{"compound": "zinc-blende GaSb", "space_group": "F-43m", "measured": "formation enthalpy = -41.9 kJ/mol", "method": "HSEsol", "energy of formation [eV/atom]": -0.23}
{"compound": "MgHg2Cd2Se5", "space_group": "C2", "method": "r2SCAN+rVV10", "energy of formation [eV/atom]": -0.66}
{"compound": "Cs3Sr2Br7", "space_group": "I4/mmm", "method": "DFT (r2SCAN)", "energy of formation [eV/atom]": -2.23}
{"compound": "lanthanum cadmium oxide La₂CdO₄", "space_group": "No. 12", "method": "hybrid DFT (HSE06)", "energy of formation [eV/atom]": -2.79}
{"compound": "Cu₂In₂SeS₃", "space_group": "No. 5", "method": "DFT (r2SCAN)", "energy of formation [eV/atom]": -0.62}
{"compound": "barium manganese tin iodide Ba₁₆Mn₇SnI₄₈", "space_group": "No. 2", "method": "r2SCAN+U+rVV10", "energy of formation [eV/atom]": -1.66}
{"compound": "Bi2In2Te5", "space_group": "P-3m1", "method": "rev-vdW-DF2", "energy of formation [eV/atom]": -0.25}
{"compound": "VNiAl", "space_group": "Cmcm", "method": "DFT (r2SCAN)", "energy of formation [eV/atom]": -0.45}
{"compound": "L21 Co₂TiAl", "measured": "formation enthalpy = -220 kJ/mol, or -0.57 eV/atom (powder, 298 K, high-temperature direct synthesis calorimetry)", "method": "DFT (r2SCAN)", "energy of formation [eV/atom]": -0.60}
{"compound": "La-Pd-Cu compound La₄Pd₅Cu₂", "space_group": "No. 10", "method": "DFT (r2SCAN)", "energy of formation [eV/atom]": -0.69}
{"compound": "Mg3ZnGa8Sn4N16", "space_group": "I-4m2", "method": "r2SCANh", "energy of formation [eV/atom]": -0.49}
{"compound": "Ca3RhGa3", "space_group": "C2/m", "method": "DFT (r2SCAN)", "energy of formation [eV/atom]": -0.61}
{"compound": "Al₂₈BC₂₁", "space_group": "No. 146", "system": "spin-unpolarized", "method": "DFT (r2SCAN)", "energy of formation [eV/atom]": -0.15}
{"compound": "MnTaOF₅·4H₂O", "space_group": "No. 4", "method": "r2SCAN+U+rVV10", "energy of formation [eV/atom]": -1.96}
{"compound": "LiSr₂NH₂", "space_group": "No. 62", "method": "DFT (r2SCAN)", "energy of formation [eV/atom]": -0.62}
{"compound": "Co-Ru compound CoRu₇", "space_group": "No. 187", "method": "DFT (r2SCAN)", "energy of formation [eV/atom]": 0.08}
{"compound": "Pd₄PbGeAs₂", "space_group": "No. 44", "method": "r2SCAN+rVV10", "energy of formation [eV/atom]": -0.36}
{"compound": "calcium chromium fluoride CaCrF₆", "space_group": "No. 148", "method": "r2SCAN+U", "energy of formation [eV/atom]": -3.27}
{"compound": "silver zinc indium telluride AgZn₂InTe₄", "space_group": "No. 121", "method": "hybrid DFT (HSE06)", "energy of formation [eV/atom]": -0.51}
{"compound": "mercury cadmium zinc sulfide Hg₂CdZnS₄", "space_group": "No. 121", "method": "HSE06+D3", "energy of formation [eV/atom]": -0.54}
{"compound": "Ti₃GeO₈", "space_group": "No. 65", "method": "hybrid DFT (HSE06)", "energy of formation [eV/atom]": -2.79}
{"compound": "uranium platinum silicide UPt₂Si", "space_group": "No. 63", "method": "DFT (r2SCAN)", "energy of formation [eV/atom]": -0.93}
{"compound": "calcium tellurite", "space_group": "No. 4", "measured": "CaTeO3 (phase not stated): formation enthalpy = -1123 kJ/mol", "method": "r2SCAN+rVV10", "energy of formation [eV/atom]": -2.18}
{"compound": "BGGS", "space_group": "No. 1", "method": "DFT (r2SCAN)", "energy of formation [eV/atom]": -1.11}
{"compound": "barium bismuth iridium oxide Ba₅BiIr₄O₁₈", "space_group": "No. 1", "method": "r2SCANh", "energy of formation [eV/atom]": -1.72}
{"compound": "Al₄SiC₄", "space_group": "No. 186", "method": "DFT (r2SCAN)", "energy of formation [eV/atom]": -0.09}
{"compound": "Y-Pd-Ag compound YPdAg", "space_group": "No. 62", "method": "DFT (r2SCAN)", "energy of formation [eV/atom]": -0.65}
{"compound": "anti-bixbyite cadmium nitride", "system": "spin-unpolarized", "measured": "Cd3N2 (Ia-3): formation enthalpy = 39.8 kcal/mol, or 0.345 eV/atom (298 K)", "method": "r2SCAN+rVV10", "energy of formation [eV/atom]": 0.39}
{"compound": "barium palladium silicide BaPdSi", "space_group": "No. 198", "method": "MS2", "energy of formation [eV/atom]": -0.62}
{"compound": "rhodium zinc germanide Rh₂ZnGe", "space_group": "No. 225", "method": "DFT (r2SCAN)", "energy of formation [eV/atom]": -0.52}
{"compound": "calcium nickel germanide CaNi₆Ge₄", "space_group": "No. 187", "method": "DFT (r2SCAN)", "energy of formation [eV/atom]": -0.40}
{"compound": "Ca3HgCo16O32", "space_group": "P1", "method": "r2SCAN+U", "energy of formation [eV/atom]": -1.30}